DFT results

an optimally tuned hybrid with spin-orbit coupling run on Sr3Cu2Sc2O5S2 (I4/mmm), on the r2SCAN structure finished: theoretical band gap = 3.62 eV [measured: band gap 3.3 eV (polycrystal, 295 K, diffuse reflectance)]
PBE0 run on CuInTe2 (I-42d) finished: G (polycrystalline average) = 21.8 GPa, aggregate Young's modulus = 56.6 GPa, polycrystalline Poisson's ratio ν = 0.299, second-order elastic constant C11 = 65.1 GPa, second-order elastic constant C12 = 37.9 GPa, second-order elastic constant C13 = 37.8 GPa [measured: Young's modulus 64 GPa (chalcopyrite, ultrasound), Poisson's ratio 0.313]
HSEsol run on α-chromium sesquioxide (remark: in its own antiferromagnetic order) finished: net spin moment = 0.00 μB per atom
rVV10 run on Ba6BiB3S12 (P21/c) finished: theoretical E_g (direct) = 2.44 eV
rVV10 run on monoclinic aluminium trichloride (AlCl3) (C2/m, no. 12) finished: atomic volume = 22.4 A^3/atom [measured: volume 22.09 Å³/atom (diffraction)]
HSEsol run on orthorhombic perchlorate of potash finished: unit-cell parameter a = 8.759 Å, b-axis length = 5.663 Å, lattice parameter c = 7.229 Å [measured: a = 8.82 Å (oP24, on the paper's own axes)]
PBEsol run on orthorhombic gadolinium orthoaluminate finished: second-order elastic constant C33 = 372 GPa, second-order elastic constant C44 = 135 GPa, second-order elastic constant C66 = 150 GPa
r2SCAN0 run on cristobalite-type boron orthophosphate, on the r2SCAN structure finished: theoretical band gap = 10.69 eV
rVV10 run on tetragonal thulium nickel borocarbide (TmNi2B2C) (I4/mmm, no. 139) (remark: 4f moments left out) finished: net spin moment = 0.00 μB per atom
BLYP run on chalcopyrite AgFeSe2 (I-42d) finished: atomic volume = 25.8 A^3/atom
vdW-DF3-opt2 run on cubic sodium bromate (NaBrO3) (P213, no. 198) finished: B_0 = 33 GPa [measured: bulk modulus 29.71 GPa (cubic, single crystal, 300 K, Hill average of single-crystal constants, adiabatic, ultrasonic pulse)]
AM05 run on tetragonal tricadmium diphosphide finished: formation energy per atom = -0.05 eV per atom [measured: formation enthalpy -27.4 kcal/mol (298 K)]